Computed values

compound	symmetry	theory	computed E_g [eV]	experimental value
trigonal HfSe2	P-3m1	HSE06+D3	0.81	band gap 1.13 eV (1T octahedral layered)